Calculated properties

Calculations on B$_3$P$_2$As (Cm, No. 8) with DFT (LDA) yield a formation enthalpy of -0.31 eV atom⁻¹.
With MACE-MPA-0 (machine-learned potential), we obtain for Ge$_3$SnTi$_2$O$_9$ (P4/mmm, No. 123) a lowest ω$_{opt}$(Γ) (< 0 if imaginary) of -258.4 cm-1.
Calculations on SnSiC$_2$ (P3m1, No. 156) ((0001)-plane biaxial strain: +2.4%, cell clamped out of plane) with DFT-PBE yield a mean nearest-neighbour (NN) spacing of 2.015 Å, a minimum first-shell coordination distance d$_{min}$ of Si of 1.877 Å and a longest center-to-vertex distance in the Si coordination polyhedron of 2.068 Å.
Calculations on Li2HgGeO4 (C2221) with DFT-PBE (remark: doubtful: it includes the strain energy of another functional's geometry) yield a formation enthalpy of -1.53 eV atom⁻¹.
With PBE0@PBE, we obtain for MoWTe$_4$ (Cc, No. 9) a computed electronic band gap of 1.86 eV.
With HSE06+D3(BJ), we obtain for a sheet of Ge5SiP6 a VBM depth below vacuum of 6.06 eV.
Calculations on Zr$_3$Hf$_2$S$_{10}$ (I4/mmm, No. 139) with DFT-PBEsol yield a computed electronic band gap of 0.00 eV.
Calculations on Zn$_2$MgS$_3$ (P3m1, No. 156) with DFT-PBEsol yield a computed electronic band gap of 2.25 eV.
Calculations on BaSrZr2O6 (Amm2) with BLYP yield a formation enthalpy of -3.55 eV atom⁻¹.
Calculations on Sn2SSe (R-3m) with DFT-PBEsol yield a cell volume per atom of 25.0 A^3/atom.
With DFT-PBEsol, we obtain for Ti$_3$HfSi$_4$ (Pmmm, No. 47) (uniaxial strain ε = -2.25% along [001]) a cell volume per atom of 14.8 A^3/atom.
With WC, we obtain for W3Ag (P2/m) a mean density of states in a window of roughly ±0.2 eV centred on E$_F$ of 0.655 states/eV per atom.
With RPBE, we obtain for Mg$_2$CaAs$_2$ (P$\bar{3}$m1, No. 164) (remark: without LO-TO splitting) a maximum zone-center phonon frequency (no LO-TO splitting) of 275 cm-1.
Calculations on InAlN$_2$ (P4/nmm, No. 129) with PET-OMAD-S (machine-learned potential) yield a formation enthalpy of -0.44 eV atom⁻¹.
With DFT-PBEsol, we obtain for Ti2SiGe (C2/m) a cell volume per atom of 14.9 A^3/atom.
With DFT-PBE, we obtain for Nb$_3$TaN$_4$ (Pmm2, No. 25) a unit cell dimension a of 2.980 Å, a lattice parameter b of 5.580 Å, a unit-cell edge length c of 5.161 Å, a theoretical density of 9.979 g/cm³, a mean nearest-neighbour (NN) spacing of 2.209 Å and a minimum first-shell coordination distance d$_{min}$ of Nb of 2.210 Å.
With PW91, we obtain for Ge$_5$Si$_3$ (P3m1, No. 156) (uniaxial strain ε = +0.5% along [11$\bar{2}$0]) a strain energy of 0.234 meV atom⁻¹ and a uniaxial tensile stress (negative in compression) of 0.669 GPa.
With PET-OMat-S+D3(BJ) (machine-learned potential), we obtain for tetragonal silicon(IV) sulfide a cell volume per atom of 21.3 A^3/atom. Measurements on it find a volume of 21.34 Å³/atom (diffraction).
Calculations on MnFe2Si (Fm-3m) with DFT (LDA) (remark: not the ground state) yield a mean density of states in a window of roughly ±0.2 eV centred on E$_F$ of 1.013 states/eV per atom, a mean Fermi speed of 1.352 10⁵ m/s, a spin polarization near the Fermi level of 95.17 % and a largest atomic spin magnetic moment of 2.276 Bohr magnetons.
Calculations on cobaltous fluoride (P4$_2$/mnm, No. 136) with CHGNet 0.3.0 (machine-learned potential) yield a cell volume per atom of 12.1 A^3/atom. When it is measured, the volume is 11.68 Å³/atom (293 K, diffraction).
Calculations on K2NaFe2F7 (Ccce) with PBE+U yield a total magnetic moment per atom of 0.00 μ_B/atom.
Calculations on C15 Ru$_2$Th ((001)-plane biaxial strain: -1%) with DFT-r2SCAN yield a strain energy of 0.081 meV atom⁻¹ and an average of the two in-plane principal stresses (tension taken as positive) of -0.233 GPa.
With PBE+D3, we obtain for dilithium oxide (Fm$\bar{3}$m, No. 225) ((110)-plane biaxial strain: +3.6%, cell clamped out of plane) (remark: without LO-TO splitting) a maximum zone-center phonon frequency (no LO-TO splitting) of 527 cm-1. In the lab, unstrained Li2O (antifluorite, Fm-3m) shows a highest zone-centre phonon of 520 cm⁻¹ (powder, Raman spectroscopy).
With DFT-PBEsol, we obtain for CoNi2Pd (P2/m) a ⟨d⟩ from the Pd site to its 12 NNs of 2.543 Å.
Calculations on CuBaF$_4$ (Cmc2$_1$, No. 36) (uniaxial strain ε = -1% along [100]) with DFT-PBE yield a mean density of states in a window of roughly ±0.4 eV centred on E$_F$ of 0.341 states/eV per atom.
With DFT-r2SCAN, we obtain for Sr2HfSiO6 (P4/mmm) (at 5 GPa) (remark: doubtful) a CBM effective mass of 0.49 m₀.
Calculations on Al$_2$Co$_2$Ti (I4/mmm, No. 139) with DFT-PBE yield a bulk modulus B of 141 GPa.
With DFT-r2SCAN, we obtain for IrCoCuAl (F-43m) a mean density of states in a window of roughly ±0.2 eV centred on E$_F$ of 0.602 states/eV per atom, a mean Fermi speed of 4.347 10⁵ m/s, a spin polarization near the Fermi level of -52.86 % and a largest atomic spin magnetic moment of 1.526 Bohr magnetons.
With DFT-PBE, we obtain for MoVTi$_2$Si$_8$ (C222, No. 21) (+6.75% shear deformation between [100] and [001]) a mean nearest-neighbour (NN) spacing of 2.507 Å, a minimum first-shell coordination distance d$_{min}$ of V of 2.527 Å and a longest center-to-vertex distance in the V coordination polyhedron of 2.767 Å.
Calculations on delafossite CuInO$_2$ with WC yield a cell volume per atom of 13.8 A^3/atom. Measurements on CuInO2 (R-3m) find a volume of 13.60 Å³/atom (diffraction).
With MACE-MPA-0 (machine-learned potential), we obtain for ScAlO3 perovskite (Pnma) a formation enthalpy of -3.42 eV atom⁻¹.
With SevenNet-l3i5 (machine-learned potential), we obtain for SnAl$_2$PbO$_6$ (I$\bar{4}$2m, No. 121) a cell volume per atom of 10.8 A^3/atom.